We ran MACE-MPA-0 (machine-learned potential) on Mg4SnSiO8 (P3m1) (remark: without LO-TO splitting) and found that its highest phonon wavenumber at q = 0 (without LO–TO splitting) is 853 cm⁻¹. When Zn (Fm-3m) is calculated with PBEsol, the DOS within ~0.2 eV of EF is 0.318 states/eV per atom, the elastic stiffness coefficient c11 is 131.0 GPa, the elastic stiffness coefficient c12 is 65.33 GPa and the elastic stiffness coefficient c44 is -3.09 GPa. When Ba4CrW2O12 (R-3m) is calculated with PBE+U, the average volume per atom is 14.1 Å3/atom. When LaPd2Si2 (I4/mmm, tetragonal) is calculated with PBE, the mass density is 7.332 g cm⁻³, the mean nearest-neighbour distance is 2.622 angstrom, the a-axis lattice constant is 4.304 angstrom, the c is 9.974 angstrom and the average distance from the Pd site to its 4 nearest neighbors is 2.508 angstrom. When it is measured, a = 4.284, c = 9.862 Å (ThCr2Si2-type tetragonal, powder X-ray diffraction). We ran revPBE on a two-dimensional crystal of ZrTiP2Br2 and found that its work function φ is 5.06 eV. When TiMoCSn (Pmm2, orthorhombic) is calculated with PBEsol, the longest Mo bond length in the first coordination shell is 1.967 angstrom. We ran PBE on TaGaP (P-62m, hexagonal) and found that its DOS within ~0.2 eV of EF is 0.461 states/eV per atom. We ran MACE-MPA-0 (machine-learned potential) on RuCuCo (P3m1) and found that its formation energy is 0.21 eV per atom. We ran MACE-MPA-0 (machine-learned potential) on FeMnCuNi (Pmmm, orthorhombic) (remark: not the ground state; without LO-TO splitting) and found that its highest phonon wavenumber at q = 0 (without LO–TO splitting) is 271 cm⁻¹. When RuIr2NiSi8 (Cm, monoclinic) is calculated with PET-OMat-S (machine-learned potential), the average volume per atom is 15.0 Å3/atom. We ran PET-OMat-S (machine-learned potential) on YGa3N4 (P3m1, trigonal) and found that its lowest ω_opt(Γ) (< 0 if imaginary) is 62.59 cm⁻¹. When PbGe3O8 (Cmmm, orthorhombic) is calculated with PBEsol (remark: without LO-TO splitting), the highest phonon wavenumber at q = 0 (without LO–TO splitting) is 775 cm⁻¹.